Compound	Space group	Functional	MLIP-relaxed volume [Å³ per atom]	MLIP formation energy (MLIP-relaxed structures) [eV atom⁻¹]	Formation energy with respect to competing phases, with relaxations and energies from the same ML interatomic potential [meV/atom]	experimental value
MoY₂O₆	#113	the learned potential PET-MAD, at its own relaxed structure and not DFT's	13.14	-3.193	27	MoY2O6 (C2/c): volume 12.70 Å³/atom (diffraction)
anatase-type tin(IV) oxide	#141	the learned potential PET-MAD, at its own relaxed structure and not DFT's	13.67	-1.774	86	SnO2 (P42/mnm): volume 11.92 Å³/atom (diffraction); SnO2 (rutile, P42/mnm): formation enthalpy -138.8 kcal/mol, or -2.006 eV/atom
CaInN	Cmcm	the learned potential PET-MAD, at its own relaxed structure and not DFT's	19.23	-0.610	131	-
Sr2TiSiO6	P-1	the learned potential PET-MAD, at its own relaxed structure and not DFT's	14.82	-3.276	103	-
Cu₂Si	#63	the learned potential PET-MAD, at its own relaxed structure and not DFT's	11.90	0.019	88	-
AlCO₄	#2	the learned potential PET-OMATPES, at its own relaxed structure and not DFT's	13.16	-1.976	48	-
SbSe₃	#4	the learned potential PET-MAD, at its own relaxed structure and not DFT's	31.42	-0.122	55	-
RuSO₃	#2	the learned potential PET-MAD, at its own relaxed structure and not DFT's	13.28	-0.908	218	-
Hf₂Ge	#139	the learned potential PET-MAD, at its own relaxed structure and not DFT's	19.46	-0.587	129	-
Cu₅Zr₃	#63	the learned potential PET-MAD, at its own relaxed structure and not DFT's	15.93	-0.127	58	-
InGe	#2	the learned potential PET-MAD, at its own relaxed structure and not DFT's	25.37	0.020	20	-
MoHf	#74	the learned potential PET-MAD, at its own relaxed structure and not DFT's	18.51	-0.122	0.0	-
Au₄CuNbAs₂	#12	the learned potential PET-MAD, at its own relaxed structure and not DFT's	17.72	-0.124	119	-
La2As3	I-43d	the learned potential PET-MAD, at its own relaxed structure and not DFT's	27.23	-1.327	136	-
BiBa	#12	the learned potential PET-MAD, at its own relaxed structure and not DFT's	42.31	-1.073	49	-
ZrPtO₄	#65	the learned potential PET-MAD, at its own relaxed structure and not DFT's	11.93	-2.097	84	-